Ga4AsSb3 (010) surface (space group No. 8), film 10.6 angstroms in thickness
functional: DFT (PBEsol)
calculated lowest direct band-gap energy E_dir: 0.486 eV
experiment: bulk GaAs0.25Sb0.75 (alloy, F-43m): band gap 0.68 eV (polycrystal, 300 K, optical)

ThTe3 (space group No. 11), sheet, 1 layer thick
functional: r2SCAN+rVV10
calculated lowest direct band-gap energy E_dir: 1.203 eV

Al2NP (space group R3m), (11-20) surface, 7.0 Å film
functional: hybrid DFT (HSE06)
calculated lowest direct band-gap energy E_dir: 2.197 eV

2H-WS2 (space group No. 194), sheet, N = 4 layers
functional: HSE06@PBE
calculated lowest direct band-gap energy E_dir: 2.284 eV
experiment: bulk WS2 (P63/mmc): smallest direct gap 2.0 eV (300 K, A exciton transition energy, exciton binding not added)

wurtzite MgO (space group P63mc), (11-20) surface, 6.6 Å film
functional: hybrid DFT (HSE06)
calculated lowest direct band-gap energy E_dir: 4.559 eV
experiment: bulk MgO (magnesia, Fm-3m): band gap 7.8 eV

InGaSe2 (space group No. 156)
functional: PBE0@PBE
calculated lowest direct band-gap energy E_dir: 1.812 eV

Mg2ZnS3 (space group P-3m1)
functional: GLLB-SC
calculated lowest direct band-gap energy E_dir: 3.700 eV

Cd3SSe2 (space group I-4m2), (100) surface, 4.3 Å film
functional: DFT (PBEsol)
calculated lowest direct band-gap energy E_dir: 1.900 eV

In3AlP4 (space group Cm), (010) surface, 10.3 Å film
functional: revPBE
calculated lowest direct band-gap energy E_dir: 1.439 eV
experiment: In3AlP4 (alloy, P63mc): band gap 2.05 eV (nanostructure, 300 K, cathodoluminescence)

InGaAlP3 (space group No. 8)
functional: HSE06@PBE
calculated lowest direct band-gap energy E_dir: 2.410 eV

AuAgI2 (space group R3m), (11-20) surface, 6.8 Å film
functional: revPBE
remark: doubtful: the cells may differ in a second way, such as a distortion that only some of them made, so their differences needn't come from the stated change
calculated lowest direct band-gap energy E_dir: 1.902 eV

SnGeO4 (010) surface (space group No. 65), film 6.6 angstroms in thickness
functional: HSE06@PBE
calculated lowest direct band-gap energy E_dir: 2.679 eV

3C-SiC (110) surface (space group No. 216), film thickness: 6.2 Å, termination: H
functional: HSE06@PBE
calculated lowest direct band-gap energy E_dir: 3.432 eV
experiment: bulk SiC (3C, F-43m): smallest direct gap 5.8 eV (X5v-X1c critical point transition, assigned with band calculation, reflectivity)

β-MgCl2, sheet, 1 layer thick
functional: r2SCAN+D3(BJ)
calculated lowest direct band-gap energy E_dir: 7.025 eV
experiment: bulk MgCl2 (R-3m): band gap 9.2 eV

AgBiS (010) surface (space group No. 62), film 4.4 angstroms in thickness
functional: vdW-DF
calculated lowest direct band-gap energy E_dir: 0.611 eV

corundum-type Ga2O3 (0001) surface, film 9.0 angstroms in thickness
functional: DFT-LDA
calculated lowest direct band-gap energy E_dir: 2.889 eV
experiment: bulk Ga2O3 (α (corundum), R-3c): smallest direct gap 5.3 eV

SnP2S6 (space group No. 146), sheet, 1 layer thick
functional: HSE06@PBE
calculated lowest direct band-gap energy E_dir: 2.262 eV

InAlGa2P4 (space group Cm), (010) surface, 7.9 Å film
functional: HSE06@PBE
calculated lowest direct band-gap energy E_dir: 2.639 eV

orthorhombic GeS, sheet, 1 layer thick
functional: hybrid DFT (HSE06)
calculated lowest direct band-gap energy E_dir: 2.642 eV
experiment: bulk GeS (Pnma): smallest direct gap 1.59 eV (single crystal, 295 K, photoreflectance)

GeBiSbTe4 (space group No. 160)
functional: hybrid DFT (HSE06)
calculated lowest direct band-gap energy E_dir: 0.846 eV
experiment: GeBiSbTe4 (trigonal, R-3m): band gap 0.2 eV

CsCaBr3 (10-10) surface (space group No. 194), film 6.7 angstroms in thickness
functional: PBE0@PBE
calculated lowest direct band-gap energy E_dir: 6.632 eV

LaNbO4 (space group I41/a), (001) surface, 8.8 Å film
functional: DFT (PBE)
calculated lowest direct band-gap energy E_dir: 3.981 eV
experiment: LaNbO4 (C2/c): optical gap 4.35 eV (from a fit that allows for excitons, at an unstated temperature, by diffuse reflectance, on a powder)

GaAlN2, (11-20) film, roughly 8 Å in thickness, outermost Al sites occupied by In
functional: HSE06@PBE
calculated lowest direct band-gap energy E_dir: 2.532 eV

α-Sn (001) surface, film thickness: 6.5 Å, termination: H
functional: DFT-LDA
calculated lowest direct band-gap energy E_dir: 1.207 eV
experiment: bulk Sn (α (gray tin), Fd-3m): band gap 0.0 eV (zero-gap)

InGaNSb (space group P3m1), (11-20) surface, 7.8 Å film
functional: DFT (r2SCAN)
calculated lowest direct band-gap energy E_dir: 0.381 eV

orthorhombic PbCl2 (010) surface, film 4.5 angstroms in thickness
functional: HSE06@PBE
calculated lowest direct band-gap energy E_dir: 4.146 eV
experiment: bulk PbCl2 (orthorhombic, Pnma): band gap 4.86 eV (5 K, from n=1 and n=2 excitons, assumed hydrogenic, exciton series)

InGaAl2N4 (100) surface (space group No. 82), film 4.6 angstroms in thickness
functional: HSE06@PBE
calculated lowest direct band-gap energy E_dir: 1.453 eV

Li2TaNbO6 (11-20) surface (space group No. 148), film 7.7 angstroms in thickness
functional: DFT (PBEsol)
calculated lowest direct band-gap energy E_dir: 2.808 eV

ferroelectric NaNO2 (010) surface, film 5.4 angstroms in thickness
functional: MS2
calculated lowest direct band-gap energy E_dir: 3.041 eV
experiment: bulk NaNO2 (Imm2): optical gap 3.14 eV (293.15 K, optical absorption edge)

KSbO3 (space group R-3), (10-11) surface, 9.1 Å film
functional: r2SCAN+D3(BJ)
calculated lowest direct band-gap energy E_dir: 3.176 eV

CdIn2Se4 (space group I-42m), (101) surface, 10.4 Å film
functional: HSE06@PBE
calculated lowest direct band-gap energy E_dir: 1.814 eV
experiment: bulk CdIn2Se4 (β): smallest direct gap 1.49 eV (300 K, absorption)

Bi4SSeTe4 (space group No. 12), sheet, 1 layer thick
functional: HSE06@PBE
calculated lowest direct band-gap energy E_dir: 1.780 eV